Calculated properties

In the lab, CuFeS2 (I-42d) shows a = 5.25 Å (chalcopyrite).
Task: estimate the revPBE+D3 result for CuFeS2 (I-42d) (remark: D3 may have made this false).
Answer: unit-cell edge length a 5.158 angstrom and length of lattice vector c 10.122 angstrom

Experiment gives LiInS2 (Pna21) a = 6.874, b = 8.033, c = 6.462 Å (orthorhombic wurtzite-type (beta-NaFeO2 type), Pna21 setting, X-ray diffraction, on the paper's own axes).
Q: What does PBE+D3 give for LiInS2 (Pna21)?
A: The unit-cell edge length a is 6.881 angstrom, the unit cell dimension b is 7.983 angstrom and the length of lattice vector c is 6.477 angstrom.

Experiment gives ZrSi (Pnma) a = 6.968, b = 3.778, c = 5.291 Å (diffraction, on the paper's own axes).
Q: What does r²SCANh give for FeB-type zirconium monosilicide?
A: The unit-cell edge length a is 6.989 angstrom, the unit cell dimension b is 3.794 angstrom and the length of lattice vector c is 5.301 angstrom.

Experimentally, Ta3N5 (Cmcm) has a volume of 12.73 Å³/atom (diffraction).
Task: estimate the revTPSS result for tantalum(V) nitride (#63).
Answer: volume 13 Å^3/atom

In experiments on MnCr2S4 (Fd-3m), the saturation moment per atom is 0.171 μB (spinel, canted Yafet-Kittel spin structure).
Q: What does RPBE give for spinel manganese thiochromite?
A: The magnetization M is 0.9 Bohr magnetons per atom.

In experiments on Cd2SiO4 (Fddd), the bulk modulus is 119.5 GPa (thenardite structure, high-pressure structure refinement).
Task: estimate the RPBE result for Cd2SiO4 (Fddd).
Answer: incompressibility 92 GPa

Q: What does optB86b-vdW give for Co₃YB₂ (#191)?
A: The formation energy per atom is -0.5 eV atom⁻¹.

Q: What does r²SCAN+D3 give for karelianite (vanadium trioxide) (remark: in its own antiferromagnetic order)?
A: The magnetization M is 0.0 Bohr magnetons per atom.

As measured, CdF2 (Fm-3m) has an electronic permittivity of 2.4.
Task: estimate the HSE06 hybrid DFT result for fluorite cadmium(II) fluoride.
Answer: high-frequency dielectric constant ε∞ 2.51

When Cu2GeS3 (Cc) is measured, the formation enthalpy is -213.7 kJ/mol, or -0.3691 eV/atom (298 K, EMF with Cu4RbCl3I2 solid electrolyte).
Task: estimate the optB86b-vdW result for monoclinic copper germanium sulfide.
Answer: formation energy per atom -0.4 eV atom⁻¹

Measurements on AlNb2C (P63/mmc) find a = 3.103, c = 13.83 Å.
Q: What does r²SCAN+D3 give for AlNb₂C MAX phase (#194)?
A: The unit-cell edge length a is 3.089 angstrom and the length of lattice vector c is 13.893 angstrom.

In the lab, Zr2SnC (P63/mmc) shows a = 3.358 Å (powder).
Q: What does rVV10 give for zirconium tin carbide MAX phase (#194)?
A: The unit-cell edge length a is 3.405 angstrom and the length of lattice vector c is 14.736 angstrom.

Measurements on Mn2BiO5 (Pbam) find a band gap of 1.2 eV (approximate value).
Task: estimate the r²SCANh result for Mn₂BiO₅ (#55).
Answer: theoretical energy band gap 2.6 eV

In the lab, CsNO3 (P31) shows a volume of 17.70 Å³/atom (diffraction).
Q: What does PBE+D3 give for CsNO3 (P31)?
A: The volume is 18 Å^3/atom.

As measured, CdSc2S4 (Fd-3m) has a = 10.733 Å (spinel).
Q: What does revTPSS give for CdSc2S4 (Fd-3m)?
A: The unit-cell edge length a is 10.783 angstrom.

Q: What does evGW0 give for antifluorite potassium selenide (at the r2SCAN+rVV10 geometry)?
A: The theoretical energy band gap is 4.4 eV.

When Cs3Bi2Br9 (P-3m1) is measured, the optical gap is 2.62 eV (powder, absorption edge).
Q: What does QSGW give for trigonal cesium bismuth bromide (at the r2SCAN+rVV10 geometry)?
A: The theoretical energy band gap is 4.7 eV.

In the lab, SnAu (P63/mmc) shows a volume of 22.35 Å³/atom (diffraction).
Q: What does MACE-MPA-0 (a learned potential that was trained on PBE), at its own relaxed structure and not DFT's give for delta-SnAu?
A: The volume is 24 Å^3/atom.

Task: estimate the r²SCAN+rVV10 result for Li₂WO₆Te (#14).
Answer: cohesive energy 5.17 eV atom⁻¹

Experiment gives Lu5Si3 (P63/mcm) a volume of 22.35 Å³/atom (diffraction).
Q: What does revPBE+D3 give for Lu₅Si₃ (#193)?
A: The volume is 21 Å^3/atom.

As measured, Mg2Si (Fm-3m) has a formation enthalpy of -67 kJ/mol.
Q: What does HSE06+D3 give for magnesium silicide (#225)?
A: The formation energy per atom is -0.2 eV atom⁻¹.

Measurements on GdRh (Pm-3m) find a volume of 20.27 Å³/atom (diffraction).
Q: What does rVV10 give for GdRh (Pm-3m)?
A: The volume is 21 Å^3/atom.

Task: estimate the vdW-DF2 result for MnBr2 (P-3m1).
Answer: volume 29 Å^3/atom

Q: What does revTPSS give for cubic perovskite thallium manganese chloride (remark: in its own antiferromagnetic order)?
A: The magnetization M is 0.0 Bohr magnetons per atom.